Calculated properties

HgAgRbTe2 [No. 119] / HSE06 hybrid DFT / theoretical bandgap energy 0.89 eV
InRbS2 [No. 140] / HSE06 hybrid DFT / theoretical bandgap energy 3.28 eV
Mg2Cu2SbP [Pmc21] / r2SCAN meta-GGA / theoretical bandgap energy 0.00 eV
ZrLa2BaO6 [No. 148] / HSE06 hybrid DFT / theoretical bandgap energy 5.06 eV
TiLi2O3 [No. 12] / HSE06 hybrid DFT / theoretical bandgap energy 4.72 eV
Y2BrCl2 [No. 12] / r2SCAN+rVV10 / theoretical bandgap energy 0.85 eV
La2SeS2 [No. 62] / HSE06 hybrid DFT / theoretical bandgap energy 1.41 eV
CaKSb [No. 216] / HSE06 hybrid DFT / theoretical bandgap energy 2.14 eV
NbSe2Cl2 [No. 2] / HSE06 hybrid DFT / theoretical bandgap energy 1.87 eV
Zn2SrN2 [No. 164] / HSE06 hybrid DFT / theoretical bandgap energy 1.66 eV [measured: band gap = 1.6 eV (powder)]
Hg3Bi2Te6 [No. 157] / HSE06 hybrid DFT / theoretical bandgap energy 1.23 eV
Na4SiSe4 [No. 114] / HSE06 hybrid DFT / theoretical bandgap energy 3.00 eV
LuSrLiTe3 [No. 63] / r2SCAN+rVV10 / theoretical bandgap energy 1.25 eV
Rb2Mo8O25 [C2/m] / r2SCAN+rVV10 / theoretical bandgap energy 1.55 eV
NaRuO2 [P-1], no spin / r2SCAN+rVV10 / theoretical bandgap energy 0.62 eV
SrRaI4 [No. 4] / HSEsol / theoretical bandgap energy 4.64 eV